Simulation summary

We ran GGA-PBE on rock-salt CaS [Fm-3m] and found that its Poisson's ratio (Hill average) is 0.220, its longitudinal speed of sound in a polycrystal is 6.532 km/s, its transverse speed of sound in a polycrystal is 3.913 km/s and its elastic Debye temperature is 450.9 K. When cubic InTe [Fm-3m] (at 2 GPa) is calculated with r²SCAN, the electron-phonon coupling constant λ is 0.656 and the electrons' mean free path at 300 K is 6.674 nm. Experiment gives InTe (cubic rocksalt, Fm-3m) at ambient pressure an electron–phonon coupling constant of 0.63 (by McMillan's formula, specific heat with McMillan formula). When cubic MoTi [Pm-3m] is calculated with GGA-PBEsol, the density of states within about 0.2 eV of the Fermi level is 1.685 states/eV per atom, the mean Fermi velocity is 4.243 10⁵ m/s, the Drude plasma energy (mean over directions) is 8.665 eV and the resistivity times mean free path, ρλ (mean over directions) is 3.642 10⁻¹⁶ Ω m². We ran MS2 on hexagonal diamond Si [P63/mmc] (+1% uniaxial strain along [11-20]) and found that its volume is 20.2 Å³/atom. When unstrained Si (Fd-3m) is measured, the volume is 20.02 Å³/atom (298 K, diffraction). We ran AM05 on CsCl-type CuSc and found that its volume is 16.3 Å³/atom. In the lab, CuSc (Pm-3m) shows a volume of 17.26 Å³/atom (diffraction). When cubic ZnS (-1.5% uniaxial strain along [001]) is calculated with LDA, the volume is 18.4 Å³/atom. As measured, unstrained ZnS (F-43m) has a volume of 19.09 Å³/atom (diffraction). We ran r²SCAN on AuCu3-type Pt₃Y and found that its density of states within about 0.2 eV of the Fermi level is 0.669 states/eV per atom, its mean Fermi velocity is 4.237 10⁵ m/s, its Drude plasma energy (mean over directions) is 5.036 eV and its resistivity times mean free path, ρλ (mean over directions) is 10.96 10⁻¹⁶ Ω m². We ran GGA-PBEsol on β-brass (CuZn) [Pm-3m] (remark: without LO-TO splitting) and found that its highest zone-center phonon frequency is 210 cm-1.